Computed values

C$_{4}$Br$_{4}$S$_{3}$ (P-1), at the lattice parameters of C$_{4}$Cl$_{4}$S$_{3}$; HSE06+D3(BJ) (remark: doubtful); hole conductivity effective mass (directional harmonic mean) 2.525 m_e
Hg$_{3}$Zn$_{5}$S$_{6}$Te$_{2}$ (P3m1); Stillinger-Weber (force field); atomic volume 23.9 A^3/atom
WAlO$_{4}$ (C2/m), +2.4% biaxial (001) strain at constant perpendicular cell length; v2-sregTM (remark: doubtful); hole conductivity effective mass (directional harmonic mean) 8.128 m_e
HfZr$_{7}$C$_{4}$P (R3m); r2SCAN; C33 210.6 GPa; C44 68.24 GPa; isotropic Poisson ratio (VRH) 0.232; aggregate compressional wave velocity V$_{P}$ 6.220 km/s; transverse sound velocity v$_{t}$ of the polycrystalline aggregate 3.672 km/s; θ$_{D}$ from elastic constants 468.9 K
Hf$_{4}$Ti$_{2}$SiGe$_{3}$ (Amm2), under uniaxial strain of -1.2% in the [100] direction; SOGGA; atomic volume 17.1 A^3/atom
Mg2Cu2BiSb (P-4m2); HISS+SOC; calculated bandgap 0.00 eV
TaFe6Al (P4/mmm); PBEsol; atomic volume 12.0 A^3/atom
BaCu$_{2}$SnS$_{4}$ (I222), P = 4 GPa; WC; calculated bandgap 0.54 eV [measured: BaCu2SnS4 (phase not stated) at ambient pressure: band gap = 2.0 eV (approximate experimental value)]
TiV$_{2}$SSe$_{5}$ (P3m1); SCAN+rVV10; density of states within about 0.2 eV of the Fermi energy 0.425 states/eV per atom; spin polarization P close to the Fermi level 71.52 %; maximum spin magnetic moment on a single atom 1.363 μB
W$_{2}$Mo$_{2}$SeTe$_{7}$ (P3m1), uniaxial strain ∥ [1-100]: +2%, transverse dimensions constant; rev-vdW-DF2; calculated bandgap 0.32 eV
Ag2CdGeS3Te (Cm); r²SCAN0; calculated bandgap 2.02 eV
HfTa2Fe3 (P4/mmm); LDA; atomic volume 13.8 A^3/atom
Sc$_{6}$Bi$_{2}$SbTe$_{3}$ (C2/m); r2SCAN; a 7.279 Å; lattice constant b 12.57 Å; c 7.261 Å; density 6.323 g/cm^3; mean nearest-neighbor separation 2.926 Å; β (conventional cell) 109.5 °
CaCoNiSi$_{2}$ (P4$_{2}$/mmc); PBEsol; heat of formation -0.67 eV/atom
MgScNO (Pbcm); OFR2; atomic volume 12.2 A^3/atom
Co7Ga (I4/mmm); HSEsol; magnetic moment 1.57 μB per atom
Nb$_{4}$Ni$_{3}$Rh$_{5}$ (Pm); PBEsol; heat of formation -0.26 eV/atom
GdPd$_{2}$Al$_{3}$ (P6/mmm); SevenNet-l3i5 (machine-learned potential); atomic volume 18.0 A^3/atom [measured: volume = 17.60 Å³/atom (diffraction)]
CaCuOTe (P4/nmm); r²SCAN+D3(BJ) (remark: doubtful: it includes the strain energy of another functional's geometry); heat of formation -1.23 eV/atom
CuSiS2Se (C2/m), +3.6% biaxial strain in the (001) plane; r²SCAN+rVV10; atomic volume 21.4 A^3/atom
LaMnSi (P4/nmm); r2SCAN; density of states within about 0.2 eV of the Fermi energy 0.828 states/eV per atom; spin polarization P close to the Fermi level -20.39 %; maximum spin magnetic moment on a single atom 3.259 μB [measured: ordered moment = 3.27 μB (powder, for Mn, 1.4 K, neutron diffraction)]
La$_{2}$Nb$_{2}$C$_{3}$ (C2/m); optPBE-vdW; atomic volume 17.8 A^3/atom
InSnSe (R-3m), at the lattice parameters of InSnTe; optPBE-vdW; calculated bandgap 0.00 eV
RhCo (Pm-3m); r2SCAN (remark: doubtful: it includes the strain energy of another functional's geometry); relative total energy (C2/m phase taken as zero) -57.89 meV/atom
kyanite (Al$_{2}$SiO$_{5}$), under uniaxial strain of -1.5% in the [010] direction; rigid-ion Morse (force field); atomic volume 9.0 A^3/atom [measured: unstrained Al2SiO5 (P-1): volume = 9.17 Å³/atom (diffraction)]
AuIn2 (Fm-3m), +3.6% shear strain between [001] and [110]; HSE06 (remark: doubtful); E$_{strain}$ 0.904 meV/atom
Ag$_{4}$Ga$_{3}$ (I4mm); BEEF-vdW; heat of formation 0.03 eV/atom
ZrPtSi$_{3}$ (P2/m), at the lattice parameters of ZrNiSi$_{3}$; HSE03; density of states within about 0.2 eV of the Fermi energy 0.187 states/eV per atom
LaFCl$_{2}$ (R3m), under uniaxial strain of +0.5% in the [1-100] direction; vdW-DF2; atomic volume 25.3 A^3/atom
211 MAX phase Nb$_{2}$AlC; r²SCAN-L; atomic volume 14.5 A^3/atom
Cs$_{2}$TlCl$_{3}$ (Immm); PBEsol; atomic volume 37.5 A^3/atom
Mg$_{2}$Al$_{6}$N (Fm-3m), at the lattice parameters of Mg$_{2}$Sc$_{6}$N; r2SCAN; density of states within about 0.2 eV of the Fermi energy 0.228 states/eV per atom; C11 0.74 GPa; C12 0.19 GPa; C44 -0.11 GPa